Computed values

[PBE] Pd2GeSi (No. 31): length of lattice vector a = 3.469 angstrom, unit cell dimension b = 5.814 angstrom, c-axis length = 6.272 angstrom, mass density = 8.231 g/cc, average nearest-neighbour interatomic distance = 2.495 angstrom, minimum distance between any two atoms = 2.450 angstrom
[PBEsol] Cu (Fm-3m): length of lattice vector a = 3.567 angstrom, mass density = 9.299 g/cc, average nearest-neighbour interatomic distance = 2.522 angstrom, mean nearest-neighbour (NN) distance of copper for a coordination number of 12 = 2.522 angstrom; vs measured: a = 3.6 Å (fcc, 298 K), density = 8.92 g/cm³ (fcc, 298 K)
[PBE] SiC (No. 119), substitutional Al impurity at the Si site (Al_Si), biaxial ε∥ = +0.5% on (001), doping level 1/16: length of lattice vector a = 3.112 angstrom, c-axis length = 4.388 angstrom, mean dopant-site bond length (CN = 4) = 1.994 angstrom, relative change in volume per atom = 0.535 %
[PBE] iron pyrite (FeS2), substitutional Co impurity at the Fe site (Co_Fe), 1 out of 8: length of lattice vector a = 5.407 angstrom, mean dopant-site bond length (CN = 6) = 2.276 angstrom, relative change in volume per atom = 0.110 %
[PBEsol] AlGaAsSb (No. 156), substitutional Cd impurity at the Al site (Cd_Al), 1 out of 9: length of lattice vector a = 4.168 angstrom, c-axis length = 6.948 angstrom, mean dopant-site bond length (CN = 4) = 2.680 angstrom, relative change in volume per atom = 0.459 %
[PBEsol] Fe3Co5Pt8 (Amm2), Mn substituting for Co (site 1 of 5), 20% Mn: length of lattice vector a = 2.678 angstrom, unit cell dimension b = 5.362 angstrom, c-axis length = 29.59 angstrom, mean dopant-site bond length (CN = 12) = 2.673 angstrom, relative change in volume per atom = 1.125 %
[r2SCAN] ilmenite-type TiMgO3: length of lattice vector a = 5.055 angstrom, c-axis length = 13.87 angstrom; vs measured: a = 5.054, c = 13.898 Å (ilmenite, ceramic, hexagonal setting, X-ray diffraction)
[PBEsol] SnSiGe2 (No. 160), substitutional In impurity at the Sn site (In_Sn), 1 out of 7: length of lattice vector a = 4.098 angstrom, c-axis length = 20.43 angstrom, mean dopant-site bond length (CN = 4) = 2.573 angstrom, relative change in volume per atom = -0.328 %
[r2SCAN] AlGa5Sb6 (No. 156), substitutional Si impurity at the Ga site (Si_Ga) (site 4 of 5), 1 out of 15: length of lattice vector a = 4.377 angstrom, c-axis length = 21.10 angstrom, mean dopant-site bond length (CN = 4) = 2.641 angstrom, relative change in volume per atom = 0.853 %
[r2SCAN] NbP (No. 187): length of lattice vector a = 3.332 angstrom, c-axis length = 3.323 angstrom, mass density = 6.437 g/cc, average nearest-neighbour interatomic distance = 2.542 angstrom, minimum distance between any two atoms = 2.542 angstrom; vs measured: NbP (β-NbP): density = 6.48 g/cm³
[LDA] InScN2 (No. 59): length of lattice vector a = 3.221 angstrom, unit cell dimension b = 4.534 angstrom, c-axis length = 6.355 angstrom
[PBEsol] Mo2NbCN2 (No. 187): length of lattice vector a = 2.894 angstrom, c-axis length = 8.438 angstrom
[rev-vdW-DF2] SnGe4STe4 (No. 8), substitutional Sb impurity at the Te site (Sb_Te) (site 2 of 4), 1 out of 12: length of lattice vector a = 7.226 angstrom, unit cell dimension b = 4.172 angstrom, c-axis length = 17.86 angstrom, mean dopant-site bond length (CN = 6) = 2.911 angstrom, relative change in volume per atom = -1.496 %
[PBE] TiHf2C3 (No. 164), substitutional N impurity at the C site (N_C) (next to 3 Hf and 3 Ti), 1 out of 12: length of lattice vector a = 3.220 angstrom, c-axis length = 7.852 angstrom, mean dopant-site bond length (CN = 6) = 2.266 angstrom, relative change in volume per atom = -0.476 %
[r2SCAN] WGeSi (No. 12), substitutional As impurity at the Ge site (As_Ge), 1 out of 12: length of lattice vector a = 8.632 angstrom, unit cell dimension b = 3.266 angstrom, c-axis length = 6.560 angstrom, mean dopant-site bond length (CN = 10) = 2.700 angstrom, relative change in volume per atom = 0.170 %
[PBEsol] AlTlPAs (No. 25), substitutional Sn impurity at the P site (Sn_P), 1 out of 8: length of lattice vector a = 4.133 angstrom, unit cell dimension b = 4.149 angstrom, c-axis length = 5.908 angstrom, mean dopant-site bond length (CN = 4) = 2.690 angstrom, relative change in volume per atom = 2.234 %